Calculated properties

With r2SCANh, we obtain for C4MnNO5 in C2/c a computed bandgap energy of 3.22 eV.

Calculations on Re3Al5 in Cmmm (on the lattice of Mn3Al5) with GGA-PBEsol yield a computed bandgap energy of 0.00 eV.

With HISS, we obtain for Hf3Fe in Pm-3n (remark: not the ground state) a computed bandgap energy of 0.00 eV.

With GGA-PBEsol, we obtain for MgHg5Te6 in P3m1 (+1.5% uniaxial strain along [11-20], other dimensions held) a computed bandgap energy of 0.00 eV.

With HSE06 hybrid DFT, we obtain for Sc2V2AsP3O16 in Cm (spins alternating (001) planes) a computed bandgap energy of 3.41 eV.

Calculations on Al3InP4 in Fmmm (keeping the InAl3As4 lattice) with HSE06 hybrid DFT yield a computed bandgap energy of 0.00 eV.

Calculations on MgSc2GeN4 in I-42m (-0.5% uniaxial strain along [100]) with HSE06 hybrid DFT yield a computed bandgap energy of 4.00 eV.

Calculations on LiKRbP in P63mc with HSE06 hybrid DFT yield a computed bandgap energy of 0.77 eV.

Calculations on Bi3Ni2MnS6 in C2/m with GGA-PBEsol yield a computed bandgap energy of 0.00 eV.

Calculations on RhIrTa6 in Pm-3 (keeping the Mo6IrRh lattice) with GGA-PBEsol yield a computed bandgap energy of 0.00 eV.

Calculations on Cd8SeS3Te4 in C2 with GGA-PBEsol yield a computed bandgap energy of 0.62 eV.

Calculations on Ti2CaO4 in Cmcm (biaxial ε_∥ = +1%, (001) plane) with PBEsol+DMFT yield a computed bandgap energy of 0.00 eV.

With GGA-PBEsol, we obtain for Fe5Mn2Ti in I4/mmm ((001) in-plane biaxial strain of +3%, no out-of-plane cell relaxation) (remark: doubtful: it relaxed to a cell whose proportions differ from the given one's by over 8%) a computed bandgap energy of 0.00 eV.

Calculations on GaAlFe14 in Cmmm with HSE12 yield a computed bandgap energy of 0.00 eV.

With ωB97X, we obtain for Zn2AgCu3Si2Te8 in C2 (biaxial ε_∥ = -0.5%, (010) plane) a computed bandgap energy of 5.14 eV.

Calculations on MnNb3O6 in P6322 with HSE06 hybrid DFT yield a computed bandgap energy of 0.00 eV.

With HSE06 hybrid DFT, we obtain for Fe4PtPdNi2 in Cmmm a computed bandgap energy of 0.00 eV.

Calculations on AgMnHf in I4mm with HSE06 hybrid DFT yield a computed bandgap energy of 0.00 eV.

Calculations on SnCrO2 in P63/mmc (AFM ↑↓↑↓) with r2SCAN meta-GGA yield a computed bandgap energy of 0.00 eV.

Calculations on ZnSnMg2O4 in P2/m (under 4 GPa pressure) with HSE06 hybrid DFT yield a computed bandgap energy of 1.10 eV.

Calculations on orthorhombic CdCu2GeS4 (biaxial ε_∥ = +0.5%, (010) plane) with N12 yield a computed bandgap energy of 0.76 eV. Measurements on unstrained CdCu2GeS4 (orthorhombic wurtzite-like, Pmn21) find a band gap of 2.05 eV (quoted from earlier experiment).

Calculations on Er2Zr2O7 in C2/m with GGA-PBEsol yield a computed bandgap energy of 0.61 eV.

Calculations on ZrIrNiSn in R3m (-2.4% uniaxial strain along [11-20]) with vdW-DF-cx yield a computed bandgap energy of 0.00 eV.

Calculations on C6H6Ga2F2O4 in P-1 with rVV10 yield a computed bandgap energy of 3.34 eV.

With HSE06+D3, we obtain for C3H12BN in R3m (under 3 GPa pressure) a computed bandgap energy of 8.11 eV.

With GW (G0W0@r2SCAN), we obtain for C11H15CuCl2N2O2 in P1 (keeping the C11H15AuCl2N2O2 lattice) a computed bandgap energy of 2.66 eV.

With r2SCAN+D3(BJ), we obtain for rhombohedral Bi in R-3m (biaxial ε_∥ = +2%, (10-10) plane) a computed bandgap energy of 0.00 eV. Measurements on unstrained Bi (R-3m) find a smallest direct gap of 0.01 eV (0 K, L-point gap of a semimetal, indirect band overlap).

With rev-vdW-DF2, we obtain for P in Pmna a computed bandgap energy of 0.00 eV. Experimentally, P (orthorhombic black phosphorus (A17), Cmce) has a band gap of 0.35 eV.

With GGA-PBEsol, we obtain for Pt2SnTiS8 in C2/m a computed bandgap energy of 0.31 eV.

Calculations on Sr3Cr2N8 in R-3m (on the lattice of Sr3Cr2O8) with GGA-PBEsol yield a computed bandgap energy of 0.00 eV.

Calculations on V2PbO6 in P-31m with HSE06 hybrid DFT yield a computed bandgap energy of 1.25 eV. In the lab, V2PbO6 (Pnma) shows a band gap of 2.6 eV.

Calculations on Ir2CoLa6Ba3 in P-31m with GGA-PBEsol yield a computed bandgap energy of 0.00 eV.